At the r2SCAN meta-GGA level, rhabdophane-type neodymium orthophosphate shows a formation energy from the elements of -3.2 eV per atom. In experiments on NdPO4 (monazite, P21/c), the formation enthalpy is -1965 kJ/mol (powder, 298.15 K, high temperature drop solution calorimetry). At the r2SCAN meta-GGA level, rhombohedral Sn2Ni2ZrSc in R3m shows a formation energy from the elements of -0.7 eV per atom.